Simulation summary

With DFT-PBEsol, we obtain for rock-salt RbCl (space group Fm-3m) a calculated smallest direct gap of 4.896 eV. Experiment gives it a band gap of 8.2 eV (NaCl type).
With HSE06@PBE, we obtain for Li3Hg2SbO6 (space group C2/m, monoclinic) a calculated smallest direct gap of 2.366 eV.
With HSE03, we obtain for Si-XII (remark: doubtful: the gap is so narrow that the bands may be crossed or inverted) a calculated smallest direct gap of 1.062 eV. When Si (Fd-3m) is measured, the smallest direct gap is 3.4 eV (298 K, at Γ).
With HSE06@PBE, we obtain for Si2GeO6 (space group C222, orthorhombic) a calculated smallest direct gap of 6.711 eV.
With DFT (LDA), we obtain for YLuAl2O6 (space group P-3m1) (+1.6% biaxial strain in the (0001) plane) a calculated smallest direct gap of 3.662 eV.
Calculations on LuYIn2O6 (space group Imm2, orthorhombic) with B3LYP+D3(BJ)-ATM yield a calculated smallest direct gap of 4.079 eV.
Calculations on GaBNAs (space group P-6m2, hexagonal) (+2% uniaxial strain parallel to [11-20]) with DFT (LDA) yield a calculated smallest direct gap of 0.758 eV.
Calculations on ordered Na0.5Li2.5As (space group P3m1, trigonal) with AM05 yield a calculated smallest direct gap of 1.180 eV.
Calculations on MgIn2GeO6 (space group R3) (on the lattice of CdIn2GeO6) with HSE06@PBE yield a calculated smallest direct gap of 3.084 eV.
Calculations on Li3SrAlTe4 (space group P-43m, cubic) (biaxially strained by +1% in the (001) plane) with HSEsol yield a calculated smallest direct gap of 2.080 eV.
Calculations on CsSrF3 (space group Pm-3m) with DFT-PBE yield a calculated smallest direct gap of 6.271 eV.
Calculations on ordered Ge0.5Sn2.5N4 (space group Pm, monoclinic) with GLLB-SC yield a calculated smallest direct gap of 1.411 eV.
With HSE06@PBE, we obtain for MgSn3Zn2O6 (space group P3m1, trigonal) a calculated smallest direct gap of 2.366 eV.
Calculations on SbSe2 (space group C2/c, monoclinic) with HSE06@PBE (remark: doubtful: the step to a band edge, which was taken from another method's bands, may not hold here) yield a calculated smallest direct gap of 0.673 eV.
With DFT-HSE06, we obtain for ordered Ta0.5Nb0.5I4 (space group P422, tetragonal) (remark: doubtful: the step to a band edge, which was taken from another method's bands, may not hold here) a calculated smallest direct gap of 0.415 eV.
With TPSS, we obtain for TiSiO4 (space group Pmma, orthorhombic) (biaxially strained by +2.25% in the (001) plane) a calculated smallest direct gap of 3.391 eV.
Calculations on Cd2SiMoO7 (space group Cm, monoclinic) with DFT-HSE06 yield a calculated smallest direct gap of 3.871 eV.
Calculations on 4H-ZnS with GLLB-SC yield a calculated smallest direct gap of 3.786 eV. Measurements on it find a band gap of 3.85 eV (4H).
With SCAN, we obtain for CHfSiO6 (space group P1) (+3% biaxial strain in the (100) plane, other dimensions held) a calculated smallest direct gap of 5.046 eV.
With DFT-PBEsol, we obtain for T1-phase NaNbO3 (space group Cmcm, orthorhombic) a calculated smallest direct gap of 1.805 eV. When NaNbO3 (Pbcm) is measured, the smallest direct gap is 4.45 eV (295 K, spectroscopic ellipsometry).
Calculations on ordered Sn0.5Ge1.5SiN4 (space group Imm2, orthorhombic) (biaxially strained by +2% in the (001) plane) with SCAN yield a calculated smallest direct gap of 2.258 eV.
Calculations on GaB3N3P (space group Pmm2, orthorhombic) with GFN1-xTB (tight binding) yield a calculated smallest direct gap of 1.182 eV.
With LDA (VWN), we obtain for a two-dimensional crystal of PbS (cell parameters taken from SnS) a calculated smallest direct gap of 1.386 eV.
Calculations on β-Sn3N4 with PBE0@PBE yield a calculated smallest direct gap of 2.008 eV. When Sn3N4 (γ, spinel, Fd-3m) is measured, the band gap is 1.55 eV.
With revPBE+D3(BJ), we obtain for CdZn4SSe4 (space group R3m) a calculated smallest direct gap of 0.848 eV.
With DFT-HSE06, we obtain for InN a calculated smallest direct gap of 0.537 eV. As measured, InN (P63mc) has a band gap of 0.67 eV.
Calculations on CuAu-ordered GaP0.5As0.5 (uniaxial ε_[001] = +1%, ε⊥ = 0) with GW (G₀W₀@PBE) yield a calculated smallest direct gap of 1.567 eV. Measurements on GaP0.5As0.5 (alloy, F-43m) find a smallest direct gap of 2.04 eV (polycrystal, 1e+17 carriers per cm³, 300 K, electroreflectance).
With HSE06@PBE, we obtain for BaSrOSe (space group P4/mmm) a calculated smallest direct gap of 3.248 eV.
With DFT-HSE06, we obtain for Cs2SnI6 (space group Fm-3m) (-2% uniaxial strain along [001]) a calculated smallest direct gap of 0.686 eV.
With GW (G₀W₀@PBE), we obtain for 2H-Si0.5Ge0.5 a calculated smallest direct gap of 1.089 eV.
With GW (G₀W₀@PBE), we obtain for rutile-type SiO2 (+3% uniaxial strain parallel to [100]) a calculated smallest direct gap of 7.771 eV. When unstrained SiO2 (P42/mnm) is measured, the optical gap is 8.75 eV (single crystal, 290 K, optical absorption threshold).
With DFT (LDA), we obtain for ordered Ga0.5Al0.5N (space group P3m1, trigonal) a calculated smallest direct gap of 2.591 eV.